Simulation summary

We ran LDA on SnCu2Ag in P21/m and found that its volume is 14.8 A^3/atom.

When PtSnS4 in P2/m is calculated with PBE+D3(BJ), the volume is 20.0 A^3/atom.

We ran SevenNet-l3i5 (machine-learned potential) on Zn4SnCdMg2O8 in P1 and found that its volume is 13.6 A^3/atom.

As measured, NbLiO3 (R3c) has a volume of 10.62 Å³/atom (293 K, diffraction). We ran PBE on ferroelectric NbLiO3 and found that its volume is 10.9 A^3/atom.

When Ga2PN in P-4m2 is calculated with PET-OMat-S (machine-learned potential), the volume is 16.0 A^3/atom.

Measurements on NiS2 (Pa-3) find a volume of 15.33 Å³/atom (diffraction). When pyrite-type NiS2 in Pa-3 is calculated with PET-OMat-S (machine-learned potential), the volume is 14.8 A^3/atom.

We ran PBE+D3 on Mg2SnSiP4 in I-4 and found that its volume is 23.1 A^3/atom.

Experiment gives WN2 (R-3m) a volume of 13.18 Å³/atom (diffraction). We ran PBE on WN2 in P63/mmc and found that its volume is 9.7 A^3/atom.

When ordered ZnTe0.25Se0.75 in P-43m is calculated with PBEsol, the volume is 23.8 A^3/atom.

As measured, Al (Fm-3m) has a volume of 16.41 Å³/atom (diffraction). We ran PET-OMAD-S (machine-learned potential) on Al in Fm-3m and found that its volume is 16.2 A^3/atom.

Measurements on KHF2 (I4/mcm) find a volume of 13.68 Å³/atom (diffraction). When KHF2 in I4/mcm is calculated with RPBE, the volume is 15.8 A^3/atom.

Experiment gives GaP (F-43m) a volume of 20.24 Å³/atom (diffraction). We ran PBEsol+D3(BJ) on zinc-blende GaP and found that its volume is 20.1 A^3/atom.

Measurements on Al2O3 (C2/m) find a volume of 9.37 Å³/atom (diffraction). We ran LDA on theta-Al2O3 and found that its volume is 9.3 A^3/atom.

When ordered Al0.5Ga0.5Sb in P-4m2 is calculated with LDA, the volume is 28.1 A^3/atom.

When ordered W0.5Mo0.5Te2 in Pmn21 is calculated with PBE+D3(BJ), the volume is 24.3 A^3/atom.

We ran PET-OMat-S (machine-learned potential) on WHfC in P3m1 and found that its volume is 14.1 A^3/atom.

When WSnS4 in Imma is calculated with r2SCAN+D3(BJ), the volume is 22.2 A^3/atom.

We ran PET-MAD-S 1.6 (machine-learned potential) on Mg3ZnSe4 in R-3m and found that its volume is 20.1 A^3/atom.

Experimentally, AlAs (F-43m) has a volume of 22.67 Å³/atom (diffraction). We ran PET-MAD-S 1.6 (machine-learned potential) on WZ AlAs and found that its volume is 22.9 A^3/atom.

When In4TeSe2S in Pm is calculated with PBEsol+D3(BJ), the volume is 29.1 A^3/atom.

When β-pyrochlore W2CsO6 is calculated with PBEsol, the volume is 15.4 A^3/atom.

We ran optB88-vdW on Hf3S4Se2 in C2/m and found that its volume is 23.4 A^3/atom.

We ran PET-OMat-S (machine-learned potential) on TaAs2 in C2/m and found that its volume is 18.4 A^3/atom.

When B2 CoAl in Pm-3m is calculated with PBE, the volume is 11.7 A^3/atom.

When HfMo2Nb2C5 in Imm2 is calculated with PW91, the volume is 11.2 A^3/atom.

We ran PBEsol on LuYO3 in P63/mmc and found that its volume is 14.4 A^3/atom.

We ran PBEsol on Cu5Pt in C2/m and found that its volume is 12.0 A^3/atom.

We ran LDA on ordered Sc0.6In0.4N in R-3m and found that its volume is 11.4 A^3/atom.

We ran PET-OMat-S (machine-learned potential) on GaIn3N3As in P3m1 and found that its volume is 17.7 A^3/atom.

We ran SevenNet-0 (machine-learned potential) on Cu6Br2FI3 in P31m and found that its volume is 23.8 A^3/atom.

We ran PBE on Cs4Na3LiSi2O8 in P1 and found that its volume is 18.3 A^3/atom.

When ordered InAs0.25P0.75 in P-43m is calculated with PBE+D3(BJ), the volume is 26.5 A^3/atom.